* copper(I) arsenide [Pm-3m]: PBEsol cell volume per atom 22.9 Å^3/atom [experiment: Cu3As (P-3c1): volume = 13.48 Å³/atom (diffraction)]
* Sn2TiS3Se3 [P3m1]: optPBE-vdW cell volume per atom 24.6 Å^3/atom